DFT results

When orthorhombic RuPdZn<sub>2</sub> (Pmm2) (biaxial ε<sub>∥</sub> = +1%, (010) plane) is calculated with PBEsol, the density of states within about 0.2 eV of the Fermi level is 0.728 states/eV per atom and the mean Fermi velocity is 3.558 10⁵ m/s. When B2 CoAl (Pm-3m) (at 5 GPa) is calculated with r²SCAN, the lattice constant a is 2.799 Å, the density is 6.507 g/cm³, the mean distance to the nearest neighbour is 2.424 Å, the shortest distance from Al to its first shell of neighbours is 2.424 Å, the longest distance from Al to its first shell of neighbours is 2.424 Å and the change in volume is -2.356 %. In experiments on CoAl (Pm-3m) at ambient pressure, a = 2.86 Å. In experiments on CoAl (B2, Pm-3m) at ambient pressure, the density is 6.14 g/cm³ (from lattice parameters). When trigonal ordered In<sub>0.25</sub>Ga<sub>0.25</sub>Al<sub>0.5</sub>N (P3m1) is calculated with LDA, the theoretical smallest direct gap is 1.219 eV. When Ni5Ge2Si3 (P4/mmm) is calculated with SevenNet-0 (machine-learned potential) (remark: doubtful: it relaxed to a cell whose proportions differ from the given one's by over 8%), the shear modulus (Hill average) is 8.93 GPa, the Young's modulus (Hill average) is 26.29 GPa, the elastic constant C11 is 186.1 GPa, the elastic constant C12 is 173.5 GPa, the elastic constant C13 is 140.7 GPa and the elastic constant C33 is 144.8 GPa. We ran PET-MAD-S 1.6 (machine-learned potential) on trigonal platinum dibismuthide (P-3m1) (P-3m1 symmetry prior to optimization) and found that its energy relative to the Pa-3 structure is 58.52 meV/atom. When tetragonal Ni<sub>2</sub>CuAl<sub>3</sub> (P4mm) (+1.6% [001] uniaxial strain) is calculated with LAK, the density of states within about 0.2 eV of the Fermi level is 0.345 states/eV per atom. When tetragonal LuTi<sub>2</sub>S<sub>4</sub>I (P4/mmm) is calculated with PBE, the energy of formation is -1.3 eV per atom. When Ga2SeTe2 (R-3m) is calculated with PBE+D3(BJ), the lattice constant a is 3.967 Å, the lattice constant c is 26.69 Å, the density is 6.486 g/cm³ and the mean distance to the nearest neighbour is 2.737 Å. We ran PBEsol on a nanosheet of ordered NbW<sub>0.5</sub>Mo<sub>0.5</sub>S<sub>3</sub>Se and found that its work function is 5.9 eV. When orthorhombic ordered Nb<sub>0.5</sub>Ta<sub>0.5</sub>Si (Pmm2) (external pressure of 2.5 GPa) is calculated with r²SCAN, the density of states within about 0.4 eV of the Fermi level is 0.432 states/eV per atom. When rhombohedral RbScPBr (R3m) is calculated with PBE (remark: without LO-TO splitting), the top optical phonon is 289 cm⁻¹. We ran PBEsol+D3 on orthorhombic LiSe<sub>2</sub>O<sub>2</sub>Cl (Imm2) and found that its volume is 21 Å³ per atom. We ran MACE-MPA-0 (machine-learned potential) on tetragonal AuAgZn<sub>2</sub> (P4/mmm) and found that its volume is 16 Å³ per atom. Experiment gives AuAgZn2 (Fm-3m) a volume of 15.60 Å³/atom (diffraction). When monoclinic MgAl<sub>4</sub>SnN<sub>6</sub> (Cm) is calculated with PBEsol, the mean electron mass is 0.28 electron masses. When Hf4CNS2 (P-31m) is calculated with PBE, the density is 11.39 g/cm³, the mean distance to the nearest neighbour is 2.365 Å, the lattice constant a is 5.819 Å and the lattice constant c is 11.99 Å. We ran B3LYP on trigonal Al<sub>2</sub>NP (P3m1) and found that its theoretical band gap is 0.8 eV.